Calculated properties

We ran PBEsol+U on scheelite-type BaMoO₄ and found that its theoretical smallest direct gap is 4.321 eV. Measurements on BaMoO4 (I41/a) find an optical gap of 4.47 eV (scheelite, powder, ball-milled 30 min at 850 rpm, crystallite size 27 nm, UV-Vis absorption).

We ran TASK on CsLiTeCl₆ (P312, trigonal) (at a pressure of 8 GPa) and found that its theoretical smallest direct gap is 3.026 eV.

We ran GW (G0W0 from PBE) on the lithium beryllium arsenide LiBeAs (P4/nmm, tetragonal) (biaxial ε_∥ = +1.5%, (100) plane) and found that its theoretical smallest direct gap is 1.870 eV.

We ran HSE06 on CsRb₂InBr₃Cl (Pm, monoclinic) (biaxial ε_∥ = -1.6%, (001) plane) and found that its theoretical smallest direct gap is 4.212 eV.

We ran HSE06 on Zn₂Y₂Cu₂As₃P (Cm, monoclinic) (biaxial ε_∥ = +2%, (001) plane) and found that its theoretical smallest direct gap is 0.645 eV, its energy relative to the unstrained cell is 6.698 meV/atom and its mean in-plane stress, positive in tension is 2.752 GPa.

When the indium gallium phosphide InGa₄P₅ (R3m, rhombohedral) is calculated with PBEsol, the theoretical smallest direct gap is 1.098 eV.

When the lanthanum sulfide LaS₂ (C2/m, monoclinic) is calculated with HSE06, the theoretical smallest direct gap is 3.430 eV.

We ran DD-RSH-CAM on the barium niobium oxide Ba₂Nb₂O₇ (C2/m, monoclinic) (uniaxial strain ∥ [010]: +3%, transverse dimensions constant) and found that its theoretical smallest direct gap is 7.685 eV.

When Pb₅SSe₄ (I4/mmm, tetragonal) is calculated with HSE06, the theoretical smallest direct gap is 0.751 eV.

When the potassium calcium cadmium antimonide K₂CaCdSb₂ (P4̄m2, tetragonal) is calculated with AM05, the theoretical smallest direct gap is 0.792 eV.

We ran HSE06 on BaBeGeO₄ (Cm, monoclinic) and found that its theoretical smallest direct gap is 5.908 eV.

We ran PBE0 on the lithium oxide Li₂O (Fm3̄m, cubic) (uniaxial strain ∥ [110]: +1.6%) and found that its theoretical smallest direct gap is 7.781 eV.

We ran HSE06 on Cu2AlBSe4 (I-4) (-3% uniaxial strain along [001]) and found that its theoretical smallest direct gap is 2.518 eV, its energy relative to the unstrained cell is 3.515 meV/atom and its uniaxial stress, positive in tension is -1.866 GPa.

We ran GW (G0W0 from r2SCAN) on SiC (Imm2) and found that its theoretical smallest direct gap is 2.534 eV. Measurements on SiC (3C, F-43m) find a smallest direct gap of 6.0 eV (298 K).

When In3GaSe2S2 (R3m) (+2% biaxial strain in the (0001) plane) is calculated with HSE06+D3(BJ), the theoretical smallest direct gap is 1.082 eV, the energy relative to the unstrained cell is 6.573 meV/atom and the mean in-plane stress, positive in tension is 1.986 GPa.

When InSbV₂O₈ (P2, monoclinic) is calculated with LAK, the theoretical smallest direct gap is 2.797 eV.

We ran DD-r2SCANH on Li₂HgSnSeTe₃ (Cm, monoclinic) and found that its theoretical smallest direct gap is 1.467 eV.

When the cadmium zinc selenide CdZnSe₂ (Pmc2₁, orthorhombic) is calculated with PBEsol, the theoretical smallest direct gap is 0.780 eV. Experiment gives CdZnSe2 (alloy, F-43m) a band gap of 2.1 eV (experimental value quoted from Adachi's 2009 compilation).

When the platinum sulfide PtS₂ (R3̄m, rhombohedral) (biaxial ε_∥ = -3.6%, (0001) plane) is calculated with GW (G0W0 from PBE), the theoretical smallest direct gap is 1.644 eV.

We ran PBEsol on the indium gallium aluminum arsenide InGa₂Al₂As₅ (I4̄m2, tetragonal) and found that its theoretical smallest direct gap is 0.599 eV.

When AgIn₂PSe₂ (I4̄m2, tetragonal) (biaxial ε_∥ = +1%, (001) plane) is calculated with HSE06, the theoretical smallest direct gap is 0.823 eV, the energy relative to the unstrained cell is 1.056 meV/atom and the mean in-plane stress, positive in tension is 0.613 GPa.

We ran HSEsol on RaInO6I (P312) and found that its theoretical smallest direct gap is 3.889 eV.

When InAlB2N4 (Pm) (-0.75% uniaxial strain along [001]) is calculated with MS1, the theoretical smallest direct gap is 2.448 eV.

When SiCl₃ (R3̄, rhombohedral) is calculated with HSE06+D3, the theoretical smallest direct gap is 6.593 eV.

We ran DD-RSH-CAM on YCO (C2/m, monoclinic) and found that its theoretical smallest direct gap is 5.153 eV.

We ran HSE06 on BaSO₃ (P2₁/m, monoclinic) and found that its theoretical smallest direct gap is 5.921 eV.

We ran DD-RSH-CAM on Ba₂NF (R3̄m, rhombohedral) and found that its theoretical smallest direct gap is 2.609 eV.

When GeSb₂Te₄ (R3m, rhombohedral) (biaxially strained by +2% in the (0001) plane, cell otherwise fixed) is calculated with HSE06, the theoretical smallest direct gap is 0.433 eV.

When Pb₃HgSTe₃ (Amm2, orthorhombic) is calculated with PBEsol0, the theoretical smallest direct gap is 1.609 eV.

When SnSi3 (Cmcm) (on the lattice of GeSi3) is calculated with HSE06, the theoretical smallest direct gap is 0.750 eV.

When marcasite-type FeSe₂ (Pnnm, orthorhombic) (biaxial ε_∥ = +2%, (010) plane) is calculated with r²SCAN, the theoretical smallest direct gap is 1.247 eV.

We ran HSE06 on the cadmium tantalum oxide CdTa₂O₆ (Imm2, orthorhombic) (at the lattice parameters of ZnTa₂O₆) and found that its theoretical smallest direct gap is 4.518 eV.